Pb3ZnS2Se2 (R3m) by mBEEF (remark: doubtful: it includes the strain energy of another functional's geometry) -> enthalpy of formation -0.45 eV per atom
ordered Hf0.5Zr0.5PtPd2 (P4/mmm) by TPSS -> mean density of states in a window of roughly ±0.2 eV centred on E_F 0.283 states/eV per atom
ordered Ga0.5Al0.5P0.75Sb0.25 (Cm) by MACE-MPA-0+D3(BJ) (machine-learned potential) (remark: without LO-TO splitting) -> top zone-centre optical mode 435 cm-1
tungsten ruthenium iridium oxide (WRuIr2O8) (Cmm2) by DFT (LDA) -> enthalpy of formation -1.62 eV per atom
IrRhNi2Al4 (R-3m) by DFT-PBEsol -> bulk modulus B_0 197 GPa
strontium titanium cobalt oxide (Sr4TiCoO8) (Cmmm), at a pressure of 12 GPa by DFT (r2SCAN) (remark: doubtful: the run may have ended in a false, metastable or unconverged electronic or spin state) -> mean density of states in a window of roughly ±0.4 eV centred on E_F 0.294 states/eV per atom, spin polarization near E_F -64.91 %, maximum local spin moment 0.782 Bohr magnetons
PbS (Cmcm), at 2 GPa by DFT (LDA) -> cell volume per atom 23.3 Å³/atom; vs lab value: PbS (Fm-3m) at ambient pressure: volume = 26.06 Å³/atom (250 K, diffraction)
Ca4HgTe4S (Immm) by hybrid DFT (HSE06) -> calculated electronic band gap 0.87 eV
Hg3Zn3Se4Te2 (P3m1), -1.5% uniaxial deformation along [0001] by DFT (r2SCAN) -> cell volume per atom 27.8 Å³/atom
Pt-Cu compound Pt4Cu3 (I4/mmm) by DFT-PBEsol -> elastic stiffness coefficient c33 253.9 GPa, elastic stiffness coefficient c44 105.1 GPa, Voigt-Reuss-Hill Poisson ratio ν_VRH 0.353, longitudinal wave velocity of the polycrystalline aggregate 4.418 km s⁻¹, transverse sound velocity v_t of the polycrystalline aggregate 2.103 km s⁻¹, Debye temperature (elastic) 295.9 K
Rh-Pt-Ni-Al compound RhPt2NiAl4 (Cmmm) by DFT-PBEsol -> enthalpy of formation -0.89 eV per atom
ordered Sr0.5Ca0.5Pt2Sb2 (P4mm), (001) in-plane biaxial strain of +3% by OFR2 -> calculated electronic band gap 0.00 eV